At the DFT (r2SCAN) level, zinc-blende GaN in F-43m, #216 shows a volume of 11.7 Å^3/atom. As measured, GaN (P63mc) has a volume of 11.52 Å³/atom (diffraction). At the DFT-PBE level, Ga₂PAs in Cm, #8 shows a volume of 22.2 Å^3/atom. At the DFT (LDA) level, Ge₃Si₅ in P3m1, #156 (-1% (0001) biaxial strain) shows a volume of 20.0 Å^3/atom. According to MACE-MPA-0 (machine-learned potential), hexagonal BaZrSe₃ in P6₃/mmc, #194 (under 1 GPa) has a volume of 28.7 Å^3/atom. According to DFT-PBE, SrCa2F6 in I4/mmm (-2% biaxial strain in the (001) plane) has a volume of 14.4 Å^3/atom. According to DFT-PBE, Au₃PdSn₄ in P2/m, #10 has a volume of 23.0 Å^3/atom. According to DFT (LDA), WPbO4 in Pnna has a volume of 13.4 Å^3/atom. In experiments on WPbO4 (I41/a), the volume is 14.81 Å³/atom (290 K, diffraction). According to DFT-PBEsol, HfSi₂O₆ in C2, #5 has a volume of 15.5 Å^3/atom. According to PET-OMAD-S (machine-learned potential), Ba₂TaSnO₆ in P4/mmm, #123 (under 2.5 GPa) has a volume of 13.9 Å^3/atom. According to DFT-PBEsol, Hf₂BO in R-3m, #166 has a volume of 12.7 Å^3/atom. At the DFT (LDA) level, CoSe in P63/mmc shows a volume of 13.7 Å^3/atom. As measured, it has a volume of 15.12 Å³/atom (diffraction). At the DFT (LDA) level, In₅P₂As₂Sb in Imm2, #44 (+3% (001) biaxial strain) shows a volume of 28.3 Å^3/atom. At the WC level, Cs₄BiTaCl₁₂ in R-3m, #166 shows a volume of 29.8 Å^3/atom. At the DFT-PBE level, Sc4InN5 in Immm (+1.6% biaxial strain in the (010) plane) shows a volume of 12.1 Å^3/atom. According to DFT-PBE, Nb₃W₃C₂N₄ in Cm, #8 (+0.75% (001) biaxial strain) has a volume of 10.6 Å^3/atom. At the DFT (r2SCAN) level, In₂Ga₂AlSb₅ in F222, #22 shows a volume of 31.4 Å^3/atom. According to CHGNet 0.3.0 (machine-learned potential), W2NbCrN4 in P3m1 (-1% biaxial strain in the (0001) plane) has a volume of 10.0 Å^3/atom. At the DFT-PBEsol level, HfTi₃Si₄ in Pmmm, #47 (+4.5% (001) biaxial strain) shows a volume of 15.6 Å^3/atom. At the DFT-PBE level, Cu2CoSiTe4 in I-42m (remark: not the ground state) shows a volume of 26.3 Å^3/atom. According to PBE+rVV10L, WP in P-6m2 has a volume of 14.5 Å^3/atom. When WP (Pnma) is measured, the volume is 14.39 Å³/atom (diffraction). According to PBEsol+D3(BJ), Al₂PAs in P3m1, #156 (+1.2% (0001) biaxial strain) has a volume of 21.4 Å^3/atom. At the DFT-PBEsol level, baddeleyite (ZrO₂) shows a volume of 11.6 Å^3/atom. In experiments on it, the volume is 11.70 Å³/atom (diffraction). At the MACE-MPA-0+D3(BJ) (machine-learned potential) level, LiBiO₂ in P4mm, #99 shows a volume of 14.4 Å^3/atom. In the lab, LiBiO2 (Ibam) shows a volume of 14.51 Å³/atom (diffraction). At the PET-MAD-S 1.6 (machine-learned potential) level, ZrHfMo₄N₆ in P-3m1, #164 (-3% [0001] uniaxial strain) shows a volume of 10.6 Å^3/atom. According to DFT-PBE, AuCu₃Ge₄ in P2/m, #10 has a volume of 17.2 Å^3/atom. According to PET-MAD-S 1.6+D3(BJ) (machine-learned potential), cubic Rb₂PtI₆ (-3% (001) biaxial strain) has a volume of 37.5 Å^3/atom. Measurements on unstrained Rb2PtI6 (Fm-3m) find a volume of 39.20 Å³/atom (diffraction). According to DFT-PBEsol, LiMgGa₂ in P2/m, #10 has a volume of 16.8 Å^3/atom. According to DFT-PBE, ZnCdW₂O₈ in P2, #3 (-0.8% [100] uniaxial strain) has a volume of 12.3 Å^3/atom. At the MACE-MPA-0 (machine-learned potential) level, CaLaTi2O6 in Fm-3m shows a volume of 12.1 Å^3/atom. According to PET-OMAD-S (machine-learned potential), Zr₂SnPtS₈ in C2/m, #12 (-1.2% (100) biaxial strain) has a volume of 21.5 Å^3/atom. At the DFT (r2SCAN) level, RuCo in Cmmm, #65 (remark: doubtful: it relaxed to a cell whose proportions differ from the given one's by over 8%) shows a volume of 13.1 Å^3/atom. According to DFT-PBE, RuCoAl₂ in P4/mmm, #123 has a volume of 12.7 Å^3/atom.